GGA-PBE run on beta-carborundum, -1% uniaxial strain along [001] finished: average volume per atom = 10.4 A^3/atom; vs expt.: unstrained SiC (F-43m): volume = 10.35 Å³/atom (diffraction)
r2SCAN+rVV10 run on tetragonal yttrium dicarbide finished: mean density of states in a window of roughly ±0.2 eV centred on E_F = 0.243 states/eV per atom, average electron speed at the Fermi level = 9.659 10⁵ m/s
HSE run on half-Heusler TaFeSb (F-43m, no. 216) finished: calculated band gap = 1.62 eV; vs expt.: band gap = 0.53 eV (room-temperature FTIR reflectance)
GGA-PBE run on δ-HAlO2 (Pmn21, no. 31) finished: electron band mass = 0.39 mₑ